{"compound": "cubic perovskite lead zirconate", "experiment": "PbZrO3 (orthorhombic (I), Pbam): bulk modulus = 154 GPa (Birch-Murnaghan fit with K' fixed at 4, high-pressure X-ray diffraction)", "method": "PET-OMat-S (machine-learned potential)", "K0 [GPa]": 155}
{"compound": "TiRuTe", "space_group": "F-43m", "method": "rSCAN", "me* [m_e]": 0.64}
{"compound": "TiRh2CuAl8", "space_group": "Cmmm", "system": "+3% uniaxial strain along [001]", "method": "PET-OMAD-S (machine-learned potential)", "total energy per atom referenced to zero strain [meV/atom]": 8.969, "uniaxial stress (+ tensile, − compressive) [GPa]": 5.364}
{"compound": "triiron aluminide", "space_group": "Fm-3m", "system": "at 12 GPa", "method": "PBEsol", "mean atomic volume [Å³/atom]": 10.7}
{"compound": "hcp Pt", "space_group": "P63/mmc", "method": "PBE", "remark": "without LO-TO splitting", "highest phonon wavenumber at q = 0 (without LO–TO splitting) [cm-1]": 175}
{"compound": "2H-tungsten disulfide", "experiment": "smallest direct gap = 1.97 eV (spectroscopic ellipsometry)", "method": "HSE06@PBE", "calculated smallest direct gap [eV]": 2.276}
{"compound": "CuZn3O4", "space_group": "C2/m", "system": "-1.5% biaxial strain in the (001) plane", "method": "LDA", "calculated energy band gap [eV]": 0.00}
{"compound": "GeSb2SeTe3", "system": "nanosheet, +3% biaxial strain in its plane", "method": "PBEsol", "remark": "doubtful", "work function φ [eV]": 5.23}
{"compound": "TbAu2In", "space_group": "Fm-3m", "method": "r²SCAN+rVV10", "remark": "doubtful: it includes the strain energy of another functional's geometry", "E_form [eV atom⁻¹]": -0.80}
{"compound": "Zr2Se3Te", "system": "nanosheet, on the lattice of W2Se3Te", "method": "PBEsol", "remark": "doubtful", "work function φ [eV]": 4.90}
{"compound": "CaSc2Si2O8", "space_group": "P-3c1", "method": "PBEsol0", "calculated energy band gap [eV]": 6.98}
{"compound": "Sn3SiC4", "space_group": "P-43m", "method": "PBEsol", "K0 [GPa]": 154}
{"compound": "CaZn4Cu", "space_group": "Cmmm", "system": "+0.75% biaxial strain in the (001) plane", "method": "PBEsol", "longest Ca–neighbour distance in the first coordination sphere [angstrom]": 3.360, "εzz (z normal to the (001) plane) [%]": -0.345}
{"compound": "RuWMo2", "space_group": "Fm-3m", "method": "LDA", "calculated energy band gap [eV]": 0.00}
{"compound": "h-boron nitride", "space_group": "P6_3/mmc", "system": "at 4.5 GPa", "method": "GLLB-SC", "me* [m_e]": 0.53}
{"compound": "HfNbO4", "space_group": "Pmn2_1", "method": "PBE", "mean atomic volume [Å³/atom]": 12.5}